Computed values

With revPBE, we obtain for tetragonal RuNb a mean density of states in a window of roughly ±0.2 eV centred on EF of 1.161 states/eV per atom and a ⟨vF⟩ of 4.659 10⁵ m/s.
Calculations on VRuCN (space group P6₃mc) with PBEsol yield a mean density of states in a window of roughly ±0.2 eV centred on EF of 0.645 states/eV per atom.
With PBE, we obtain for Zn₃CdS₂Se₂ (space group P3m1) a volume per atom of 23.3 Å3/atom.
As measured, CdS (F-43m) has a volume of 24.81 Å³/atom (diffraction). With LDA, we obtain for CdS (space group P3m1) a volume per atom of 24.1 Å3/atom.
Calculations on VW2Si6 (space group C2/m) with PET-OMat-S (machine-learned potential) yield an arithmetic mean of the Voigt and Reuss shear moduli of 150.2 GPa, a VRH Young's modulus of 359.8 GPa, a Poisson's ratio (Hill) of 0.198, a polycrystalline longitudinal elastic wave velocity vl of 7.030 km s⁻¹, a speed of sound (shear waves, polycrystal) of 4.316 km s⁻¹ and a Debye temperature (elastic) of 596.6 K.
With HSE06@PBE, we obtain for Hf₂LaNaO₆ (space group I4̄2m) a calculated smallest direct gap of 6.026 eV.
Calculations on HfMoSe4 (space group P4/mmm) with PBE yield a magnetic moment of 0.35 μ_B/atom.
Calculations on a free-standing 2D crystal of CuI with rSCAN yield a directionally averaged hole effective mass (harmonic mean) of 0.776 m₀.